First-principles data

## open-framework Si (Si24) in Cmcm, -0.75% biaxial strain in the (001) plane
SCC-DFTB (tight binding) results
remark: without LO-TO splitting
highest-frequency Γ mode without LO–TO splitting: 529 cm⁻¹
experimental value: unstrained Si (Fd-3m): highest zone-centre phonon 520 cm⁻¹ (Raman scattering)

## Ge₄HfSnO₈ in P2/m
MACE-MPA-0 (machine-learned potential) results
remark: doubtful: it relaxed to a cell whose proportions differ from the given one's by over 8%; without LO-TO splitting
highest-frequency Γ mode without LO–TO splitting: 648 cm⁻¹

## cobalt chloride (CoCl₂), atomically thin sheet
r2SCAN results
remark: without LO-TO splitting
highest-frequency Γ mode without LO–TO splitting: 264 cm⁻¹

## Ga₅AlSbAs₅ in Pm
PET-OMat-S (machine-learned potential) results
remark: without LO-TO splitting
highest-frequency Γ mode without LO–TO splitting: 347 cm⁻¹

## AgPd₂Sn in Pmm2
MACE-MPA-0 (machine-learned potential) results
remark: without LO-TO splitting
highest-frequency Γ mode without LO–TO splitting: 169 cm⁻¹

## indium monotelluride (InTe) in R3m
PBE+D3(BJ) results
remark: without LO-TO splitting
highest-frequency Γ mode without LO–TO splitting: 201 cm⁻¹

## CoNi₂Cu₂ in R-3m
EAM (force field) results
remark: without LO-TO splitting
highest-frequency Γ mode without LO–TO splitting: 298 cm⁻¹

## Bi2SbTe3 in P-3m1
PET-OMat-S (machine-learned potential) results
remark: without LO-TO splitting
highest-frequency Γ mode without LO–TO splitting: 113 cm⁻¹

## vacancy-ordered double perovskite cesium hexachlorogermanate
PBE results
remark: without LO-TO splitting
highest-frequency Γ mode without LO–TO splitting: 282 cm⁻¹

## YScN₂ in P4/mmm
PBEsol results
remark: without LO-TO splitting
highest-frequency Γ mode without LO–TO splitting: 525 cm⁻¹

## TaMoS₄ in P-6m2, -1% biaxial strain in the (0001) plane
PBE+D3(BJ) results
remark: without LO-TO splitting
highest-frequency Γ mode without LO–TO splitting: 453 cm⁻¹

## BaTi₂HfO₆ in P4/mmm
MACE-MPA-0 (machine-learned potential) results
remark: without LO-TO splitting
highest-frequency Γ mode without LO–TO splitting: 777 cm⁻¹

## L12 SnPt₃ in Pm-3m
PBEsol results
remark: without LO-TO splitting
highest-frequency Γ mode without LO–TO splitting: 176 cm⁻¹

## ZrTaSi₂ in Pmc2₁
PET-OMAD-S (machine-learned potential) results
remark: without LO-TO splitting
highest-frequency Γ mode without LO–TO splitting: 430 cm⁻¹

## W3MoO12 in P4, +0.75% biaxial strain in the (001) plane
PBE results
remark: without LO-TO splitting
highest-frequency Γ mode without LO–TO splitting: 1032 cm⁻¹

## aluminum antimonide (AlSb)
PBE results
remark: without LO-TO splitting
highest-frequency Γ mode without LO–TO splitting: 304 cm⁻¹
experimental value: highest zone-centre phonon 319 cm⁻¹ (infrared reststrahlen reflectivity)